Simulation summary

Within B3LYP, Co2SiO4 (Pnma) is found to have a cell volume per atom of 10.9 Å³/atom. Measurements on it find a volume of 10.56 Å³/atom (diffraction).

Within revPBE+D3, cubic lutetium oxide is found to have a cell volume per atom of 14.0 Å³/atom. When it is measured, the volume is 14.04 Å³/atom (diffraction).

Within LDA, BiTeI (bismuth telluroiodide) (P3m1) (remark: the highest of several in any direction) is found to have a zone-centre longitudinal optic mode frequency of 154 cm⁻¹.

Within B3LYP, K2SO4 (Pnma) (remark: without LO-TO splitting) is found to have a top zone-centre optical mode of 1160 cm⁻¹. In the lab, K2SO4 (Pnma) shows a highest zone-centre phonon of 1146 cm⁻¹ (powder, Raman).

powellite (calcium molybdate) was studied in revTPSS, where its unit-cell edge length a equals 5.240 angstrom and its lattice constant c equals 11.390 angstrom. As measured, CaMoO4 (I41/a) has a = 5.23, c = 11.44 Å.

diamond-cubic germanium (Fd-3m) was studied in optB86b-vdW, where its Γ-point TO mode frequency equals 280 cm⁻¹ and its zone-centre longitudinal optic mode frequency equals 280 cm⁻¹. In experiments on it, the zone-centre TO phonon is 300 cm⁻¹ (diamond, degenerate with LO) and the zone-centre LO phonon is 300 cm⁻¹ (diamond, degenerate with TO).

sylvanite AuAgTe4 was studied in OFR2, where its stiffness matrix element C33 equals 87.0 GPa, its stiffness matrix element C44 equals 17.3 GPa and its stiffness matrix element C66 equals 29.0 GPa.

Within HSE06+D3, t-sodium thioantimonate (remark: without LO-TO splitting) is found to have a top zone-centre optical mode of 412 cm⁻¹.

Within HSE06 with spin-orbit coupling, CdSb-type zinc monoantimonide (r²SCAN-relaxed geometry) is found to have a theoretical smallest direct band-gap energy Eg,dir of 0.92 eV.

VMoO5 (vanadyl molybdate) (P4/n) was studied in B3LYP (remark: in its own antiferromagnetic order), where its magnetization M equals 0.00 μ_B/atom.

tetragonal rubidium dihydrogen phosphate was studied in HSE06+D3, where its formation energy per atom equals -1.96 eV/atom. In the lab, it shows a formation enthalpy of -2.0248 eV/atom (298 K).

SmNbO4 (samarium niobate) (C2/c) was studied in revPBE (remark: of the electrons alone, at long wavelengths), where its refractive index equals 2.14 and its birefringence equals 0.0735.